First-principles data

Calculations on ordered In0.5Al0.5N (P3m1) with DFT (LDA) (remark: doubtful: it includes the strain energy of another functional's geometry) yield an E_f of -1.00 eV atom⁻¹.
With SevenNet-l3i5 (machine-learned potential), we obtain for Ti2HfSr2BaO9 (P-3m1) an E_f of -3.20 eV atom⁻¹.
With DFT-PBE, we obtain for AsP3Nb4O16 (P1) (remark: doubtful: it includes the strain energy of another functional's geometry) an E_f of -2.07 eV atom⁻¹.
With PET-OMat-S (machine-learned potential), we obtain for a sheet of Pb3SiC2 (P3m1) (1 layer) (remark: doubtful: it includes the strain energy of another functional's geometry) an E_f of 0.81 eV atom⁻¹.
With DFT-r2SCAN, we obtain for Sn3ZrSe3S5 (P1) (remark: doubtful: it includes the strain energy of another functional's geometry) an E_f of -0.72 eV atom⁻¹.
Calculations on TiO2 (P6222) with DFT-PBEsol yield an E_f of -2.98 eV atom⁻¹. Experiment gives TiO2 (phase not stated) a formation enthalpy of -944.7 kJ/mol (298 K).
Calculations on FeMnO3 (R3c) with LAK (remark: not the ground state; doubtful: it includes the strain energy of another functional's geometry) yield an E_f of -1.94 eV atom⁻¹.
Calculations on Sr2Ca2SnGe (Pmn21) with RPBE+D3 (remark: doubtful: it includes the strain energy of another functional's geometry) yield an E_f of -0.61 eV atom⁻¹.
Calculations on NiCo3MoV (C2) with PET-OMat-S (machine-learned potential) yield an E_f of -0.04 eV atom⁻¹.
Calculations on VCu3Se2S2 (Cmm2) with DFT-PBEsol yield an E_f of -0.55 eV atom⁻¹.
Calculations on SnGe4C (P3m1) with PBE+rVV10L (remark: doubtful: it includes the strain energy of another functional's geometry) yield an E_f of 0.52 eV atom⁻¹.
With SevenNet-0 (machine-learned potential), we obtain for Rb2Sb2Al2O7 (P-3m1) an E_f of -2.19 eV atom⁻¹.
With rSCAN, we obtain for a free-standing 2D crystal of Ge2BiSb3Te8 (Pm) (1-layer) (remark: doubtful: it includes the strain energy of another functional's geometry) an E_f of -0.10 eV atom⁻¹.
Calculations on Al8Te2Se3S3 (P3m1) with PBE+D3(BJ)+SOC yield an E_f of -0.61 eV atom⁻¹.
With PW91, we obtain for Ba2ZnCdO2Se2 (Pm) (remark: doubtful: it includes the strain energy of another functional's geometry) an E_f of -1.70 eV atom⁻¹.
With SevenNet-0 (machine-learned potential), we obtain for BiNbPb4Sc2O12 (Pmm2) an E_f of -1.94 eV atom⁻¹.
With MACE-MPA-0 (machine-learned potential), we obtain for a sheet of AgPb4O4Cl (P4/n) (1 layer) (remark: doubtful: it includes the strain energy of another functional's geometry) an E_f of -1.06 eV atom⁻¹.
Calculations on GaAlBi2 (P3m1) with SevenNet-l3i5 (machine-learned potential) yield an E_f of 0.05 eV atom⁻¹.
With DFT-PBE, we obtain for ordered Ta0.5Nb0.5P (Pc) (remark: doubtful: it includes the strain energy of another functional's geometry) an E_f of -1.00 eV atom⁻¹.
Calculations on Sc2AlInN4 (Cmmm) with SevenNet-l3i5 (machine-learned potential) yield an E_f of -1.13 eV atom⁻¹.
Calculations on As2Se3 (P21/c) with r2SCAN+D3(BJ) (remark: doubtful: it includes the strain energy of another functional's geometry) yield an E_f of -0.11 eV atom⁻¹. Measurements on As2Se3 (P21/c) find a formation enthalpy of -85.9 kJ/mol (at 298 K, by fluorine combustion calorimetry).
Calculations on a free-standing 2D crystal of NbS2Cl2 (C2/m) (1-layer) with PET-OMAD-S+D3(BJ) (machine-learned potential) yield an E_f of -1.12 eV atom⁻¹.
With PBE+D3(BJ), we obtain for ordered In0.5Ga0.5S0.25Se0.75 (Cm) an E_f of -0.54 eV atom⁻¹.
Calculations on PtSnS4 (P2/m) with PET-MAD-S 1.6+D3(BJ) (machine-learned potential) yield an E_f of -0.57 eV atom⁻¹.
Calculations on β-Nb3Br8 with SevenNet-0 (machine-learned potential) (remark: doubtful: it includes the strain energy of another functional's geometry) yield an E_f of -1.03 eV atom⁻¹.
With PBE+D3(BJ), we obtain for ZrHf2Se3Te3 (Cm) an E_f of -1.08 eV atom⁻¹.
With DFT-PBEsol, we obtain for ScYSi2O7 (C2) an E_f of -3.31 eV atom⁻¹.
Calculations on ZnCaCs2Br6 (Fm-3m) with PET-MAD-S 1.6 (machine-learned potential) yield an E_f of -1.95 eV atom⁻¹.
With DFT-PBEsol, we obtain for Co2NbSbS2 (Pmn21) an E_f of -0.33 eV atom⁻¹.
Calculations on Cr2PbSnO8 (Immm) with DFT-PBEsol yield an E_f of -1.56 eV atom⁻¹.
With DFT-PBE, we obtain for NiMgF4 (Cmmm) an E_f of -2.59 eV atom⁻¹.
Calculations on ordered Mg0.5Zn0.5S0.5Se0.5 (P3m1) with DFT-PBE yield an E_f of -1.06 eV atom⁻¹.